Computed values

[r2SCAN] MgCu2-type ScAl2: a-axis length = 7.552 Å; vs measured: a = 7.58 Å (powder XRD)